AuAg₂Sb (gold silver antimonide) (P3̄m1, No. 164) was studied in PET-MAD-S 1.6 (machine-learned potential), where its volume equals 20.0 Å³ per atom.
Lu₂ZrB₆ (lutetium zirconium boride) (R3̄m, No. 166) was studied in GGA-PBE, where its volume equals 10.8 Å³ per atom.
CuAl2-type Ta₂Ni (I4/mcm, No. 140) was studied in GGA-PBEsol, where its resistivity times mean free path, ρλ (along c) equals 8.386 10⁻¹⁶ Ω m².
GaBAs₂ (R3m, No. 160) (uniaxial strain ∥ [0001]: +3%) was studied in GGA-PBEsol, where its volume equals 18.5 Å³ per atom.
Within GGA-PBE, aluminum nitride (AlN) is found to have a hole mass (harmonic mean over directions) of 0.651 m_e.
Within MACE-MPA-0 (machine-learned potential), the Ni-Pd-In compound Ni₃PdIn₂ (P6̄m2, No. 187) (remark: without LO-TO splitting) is found to have a highest zone-center phonon frequency of 243 cm⁻¹.
Within r2SCAN+D3(BJ)-ATM, SrSi2 (P6/mmm) is found to have a volume of 22.3 Å³ per atom. Experiment gives SrSi2 (P4332) a volume of 23.04 Å³/atom (diffraction).
Within GGA-PBE, zinc-blende boron arsenide ((001)-plane biaxial strain: +1%) is found to have a mean electron effective mass of 0.30 electron masses.